DFT results

We ran DFT-HSE06 on Ta2W2C3 [No. 12] and found that its Debye temperature from elastic constants is 494.3 K.

We ran DFT-r2SCAN on C16 CuAl2 (-0.75% uniaxial strain along [100]) and found that its lattice parameter c is 4.823 Å, its D_calc is 4.531 g/cm3, its avg. NN distance rNN is 2.503 Å, its minimum first-shell coordination distance d_min of Cu is 2.411 Å, its longest Cu–neighbour distance in the first coordination sphere is 2.551 Å and its mean lateral strain ε_lat is 0.223 %. Experiment gives unstrained CuAl2 (theta, tetragonal, I4/mcm) a = 6.067, c = 4.877 Å (diffraction). Experiment gives unstrained CuAl2 (khatyrkite, I4/mcm) a density of 4.42 g/cm³ (calculated from X-ray cell, natural crystal with minor Zn).

When manganese telluride [No. 194] (-1% biaxial strain in the (0001) plane) is calculated with DFT-r2SCAN (remark: doubtful: the gap is so narrow that the bands may be crossed or inverted), the calculated Eg^dir is 0.820 eV. When unstrained MnTe (NiAs type, P63/mmc) is measured, the smallest direct gap is 1.3 eV (approximate).

We ran DFT-PBEsol on Al5PtRu5Nb [No. 119] (remark: without LO-TO splitting) and found that its highest phonon wavenumber at q = 0 (without LO–TO splitting) is 379 cm^-1.

When C2I4O2Pt2 [No. 15] (+1.6% biaxial strain in the (010) plane, other dimensions held) is calculated with HSE06+D3(BJ) (remark: doubtful), the me* is 1.84 m_e.

When RuGaF6 [R-3] is calculated with WC, the total magnetic moment per atom is 0.12 μB/atom.

When V2TaHfO6 [No. 146] (at 20 GPa) is calculated with DFT-HSE06, the largest local magnetic moment (spin contribution) is 2.400 μB.

When YLiCs2I6 [No. 225] (+2% uniaxial strain along [110]) is calculated with B1WC, the calculated Eg^dir is 3.980 eV, the energy difference ΔE with respect to the unstrained lattice is 0.939 meV per atom and the applied uniaxial stress (σ > 0 for tension) is 0.399 GPa.